Computed values

crystal, symmetry, case, lab value, method, remark, result
CsAsF4, "C2, monoclinic", -, CsAsF4 (P21): volume 21.10 Å³/atom (diffraction), PBEsol, -, atomic volume 21.1 A^3/atom
AgCr3O8, "C2/m, monoclinic", -, -, r2SCAN, -, strong-absorption edge at α = 10 × 10⁴ cm⁻¹ 1.364 eV; reflectivity at 589 nm 25.91 %; RI at 589 nm 2.501; optical constant k at λ = 589 nm 1.115; RI at 193 nm 1.596; optical constant k at λ = 193 nm 1.173
Ti6CSe2, "C2/m, monoclinic", -, -, LDA, doubtful: it includes the strain energy of another functional's geometry, enthalpy of formation -0.86 eV per atom
ZnSnSe2, -, "2D slab, +3.6% equibiaxial in-plane strain", -, r2SCAN, -, calculated VBM–CBM gap 1.26 eV
Mg3BN3, "P4/mmm, tetragonal", "(100) biaxial strain, ε = -0.75%", -, PET-MAD-S 1.6 (machine-learned potential), without LO-TO splitting, highest optical phonon frequency at Γ 1765 cm-1
WTi2Ge2Si4, C2/m, -, -, r2SCAN, -, mean bond length between the Ti site and its 10 nearest neighbours 2.699 Å
VTaN2, "P-3m1, trigonal", -, -, MACE-MPA-0 (machine-learned potential), -, Voigt–Reuss–Hill shear modulus 126.6 GPa; Hill-averaged Young's modulus 334.5 GPa; elastic stiffness constant C11 506.6 GPa; elastic stiffness constant C12 232.3 GPa; elastic stiffness constant C13 204.7 GPa; elastic stiffness constant C33 514.0 GPa
monoclinic AgCNS, -, "(100) biaxial strain, ε∥ = -1.5%, ε⊥ = 0", -, r2SCAN, -, calculated minimum direct band gap 2.903 eV
Au4Cu3Hg, I4/mmm, -, -, PBEsol, -, enthalpy of formation -0.01 eV per atom
B2 TiCu, -, -, -, MACE-MPA-0 (machine-learned potential), without LO-TO splitting, highest optical phonon frequency at Γ 180 cm-1
HfY2O5, "Cmcm, orthorhombic", -, -, r2SCAN, -, atomic volume 15.4 A^3/atom
Mo5W4Ta, "P4/mmm, tetragonal", -, -, EAM (force field), -, lowest optical phonon frequency at Γ (imaginary shown as negative) 59.46 cm-1
MnFe3Te4, P-42m, -, -, rev-vdW-DF2+SOC, -, total magnetic moment per atom 0.04 Bohr magnetons per atom
Co2NiCu, P21/m, -, -, HSE06, doubtful, enthalpy of formation -0.04 eV per atom
ScBr2I, "C2/m, monoclinic", "(001) biaxial strain, ε = +2.4%", -, rev-vdW-DF2, -, calculated minimum direct band gap 2.559 eV
NiGeF4, "Pmn21, orthorhombic", -, -, HSE06, -, calculated VBM–CBM gap 4.36 eV